We ran r2SCAN on CuPdF4 (P21/c) and found that its ΔEf is -1.56 eV per atom. We ran r2SCAN+rVV10 on AgS (C2/m) and found that its ΔEf is 0.05 eV per atom. When Na4Bi2O5 (P-1) is calculated with r2SCAN, the ΔEf is -1.52 eV per atom. When HgGa4As4S (R3m) is calculated with HSE06, the ΔEf is -0.43 eV per atom. When SrCdF4 (I41/a) is calculated with r2SCAN, the ΔEf is -3.35 eV per atom. We ran r2SCAN on Rh2NbGa (I4/mmm) and found that its ΔEf is -0.69 eV per atom. When ordered Mg0.25Zn0.75Te (I-42m) is calculated with HSEsol, the ΔEf is -0.68 eV per atom. When MnCo3 (Pmmn) is calculated with r2SCAN, the ΔEf is 0.07 eV per atom. We ran r2SCAN+rVV10 on Na2Bi4O7 (C2/c) and found that its ΔEf is -1.43 eV per atom. When TiSn2O4 (P42/mbc) is calculated with r2SCAN+rVV10, the ΔEf is -2.26 eV per atom. When aluminum tantalate (C2/m) is calculated with r2SCAN, the ΔEf is -3.21 eV per atom. When MgAlCrS4 (Pnma) is calculated with r2SCAN+rVV10, the ΔEf is -1.34 eV per atom. We ran r2SCAN on CaIrF6 (R-3) and found that its ΔEf is -2.65 eV per atom. We ran B3LYP on ordered CdTe0.25Se0.75 (Pmm2) and found that its ΔEf is -0.76 eV per atom. We ran r2SCAN+rVV10 on NaSb2Te4 (R-3m) and found that its ΔEf is -0.32 eV per atom. When Rb2AgScBr6 (Fm-3m) is calculated with r2SCAN, the ΔEf is -1.70 eV per atom. When BaAgInSn2 (I4mm) is calculated with r2SCAN, the ΔEf is -0.46 eV per atom. We ran optB86b-vdW on Ca2CuO2Cl (R-3m) and found that its ΔEf is -2.40 eV per atom. When HgTeO4 (C2/c) is calculated with r2SCAN, the ΔEf is -0.80 eV per atom. We ran OFR2 on Pd4GaSn (Pmn21) and found that its ΔEf is -0.58 eV per atom. When CaSc2O4 (Pnma) is calculated with HSE06, the ΔEf is -3.53 eV per atom. When RbK2TbV2O8 (P-3m1) is calculated with r2SCAN, the ΔEf is -2.82 eV per atom. When stannite CFTS is calculated with r2SCAN, the ΔEf is -0.48 eV per atom. When it is measured, the formation enthalpy is -417.3 kJ/mol (298.15 K, calorimetry of reaction from binary sulfides). When NaAgCd2F6 (Pmc21) is calculated with r2SCAN+rVV10, the ΔEf is -2.30 eV per atom. When half-Heusler TiPtSn (F-43m) is calculated with HSE06, the ΔEf is -0.97 eV per atom. We ran r2SCAN on Co7Ni3 (Amm2) and found that its ΔEf is 0.00 eV per atom. We ran r2SCAN on Pd2AgBi (Fm-3m) and found that its ΔEf is -0.19 eV per atom. When BaMgScF7 (P21/c) is calculated with r2SCAN+U, the ΔEf is -4.14 eV per atom. When HfZr2Zn (Cmcm) is calculated with r2SCAN, the ΔEf is -0.09 eV per atom. When Ag3InGa2Se6 (I-4) is calculated with r2SCAN, the ΔEf is -0.54 eV per atom. We ran r2SCAN on TiTaN2 (R-3m) and found that its ΔEf is -1.49 eV per atom. When Ga6SnTe10 (C2) is calculated with r2SCAN+rVV10, the ΔEf is -0.38 eV per atom.